Calculated properties

## intermetallic Ta7W in Cmmm, no. 65
OFR2 results
computed band gap: 0.00 eV

## WNi4 in I4/m, +1.5% biaxial strain in the (110) plane
DFT (r2SCAN) results
computed band gap: 0.00 eV

## PtNb2S4Se2 in C2/m, no. 12
r²SCAN+D3(BJ) results
density of states within about 0.2 eV of the Fermi level: 0.169 states/eV per atom

## K4Cd4As2BiSb in I4mm, on the lattice of K4Mg4As2BiSb
r²SCAN+SOC results
computed band gap: 0.16 eV

## Co2Ag3Al3 in P4/mmm, at 5 GPa
hybrid DFT (HSE06) results
net magnetic moment: 0.34 μB/atom

## Ag2HgSiS3Se in Cm
evGW0@r²SCAN results
computed smallest direct gap: 1.456 eV

## intermetallic VCu2 in Immm, no. 71
PBEsol+DMFT results
largest lasting moment of a d shell in the paramagnet: 0.568 μB
largest instantaneous moment of a d shell: 2.037 μB
mass enhancement of the quasiparticles: 1.482

## intermetallic MoPd in Pmma, no. 51, (100)-plane biaxial strain: +3%
OFR2 results
density of states within about 0.2 eV of the Fermi level: 0.846 states/eV per atom
mean Fermi velocity: 3.453 10⁵ m/s

## intermetallic IrIn4 in Im-3m, no. 229, at the lattice parameters of FeIn4
DFT (PBEsol) results
bulk modulus: 130 GPa

## scandium bismuth sulfide Sc2BiS in R-3m, no. 166
DFT (r2SCAN) results
density of states within about 0.2 eV of the Fermi level: 0.500 states/eV per atom
mean Fermi velocity: 4.475 10⁵ m/s
shear modulus (Hill average): 47.70 GPa
Young's modulus (Hill average): 119.4 GPa
elastic constant C11: 132.0 GPa
elastic constant C12: 39.61 GPa

## intermetallic Fe7Al in I4/mmm, no. 139
PBEsol+DMFT results
largest lasting moment of a d shell in the paramagnet: 2.210 μB
largest instantaneous moment of a d shell: 2.541 μB

## K2CdTiO4 in I-4
DFT (PBEsol) results
remark: doubtful
hole mass (harmonic mean over directions): 5.838 m_e

## calcium strontium oxide CaSr4O5 in C2/m, no. 12
rigid-ion Morse (force field) results
volume: 16.3 Å³/atom

## Pt5LiAg2 in I4/mmm, -1.5% biaxial strain in the (001) plane
DFT (r2SCAN) results
lattice constant a: 3.852 Å
lattice constant c: 16.21 Å
density: 16.54 g/cm³
mean distance to the nearest neighbour: 2.701 Å
shortest distance from Ag to its first shell of neighbours: 2.724 Å
longest distance from Ag to its first shell of neighbours: 2.910 Å

## BaPb4S5 in Immm
hybrid DFT (HSE06) results
computed smallest direct gap: 1.643 eV

## lead tin titanium oxide Pb2SnTi3O9 in Cmmm, no. 65
LAK results
median energy of the optical transitions: 5.649 eV

## Pb4SnS3Se2 in I4/mmm, no. 139, pressure: 1 GPa
AM05 results
volume: 26.2 Å³/atom

## rubidium thallium iodide RbTl3I4 in Cmmm, no. 65
hybrid DFT (HSE06) results
lattice constant a: 10.18 Å
lattice constant b: 14.38 Å
lattice constant c: 5.086 Å
density: 5.381 g/cm³
mean distance to the nearest neighbour: 3.571 Å

## C3H5AuClN in P2_1/m, no. 11, pressure: 1 GPa
GW (G₀W₀@HSE06) results
computed band gap: 5.63 eV

## CdSc2SnO6 in R3
hybrid DFT (HSE06) results
computed band gap: 4.26 eV

## rubidium nickel hydride Rb3NiH6 in Fm-3m, no. 225
DFT (r2SCAN) results
bulk modulus: 21 GPa

## BiNbO4 in P-1, -1% biaxial strain in the (010) plane
DFT (r2SCAN) results
lattice constant a: 5.492 Å
lattice constant b: 7.694 Å
lattice constant c: 7.861 Å
density: 7.479 g/cm³
mean distance to the nearest neighbour: 1.983 Å
shortest distance from O to its first shell of neighbours: 1.855 Å
experiment: BiNbO4 (P-1): a = 5.538, b = 7.618, c = 7.932 Å (single crystal, single-crystal X-ray diffraction, on the paper's own axes); unstrained BiNbO4 (phase not stated): density = 7.297 g/cm³ (from XRD lattice parameters)

## Pb2CSn in Ama2, +1% biaxial strain in the (001) plane
WC results
computed band gap: 0.00 eV

## intermetallic Mn4Co3Fe in P4/mmm, no. 123
DFT-LDA results
formation energy: 0.12 eV/atom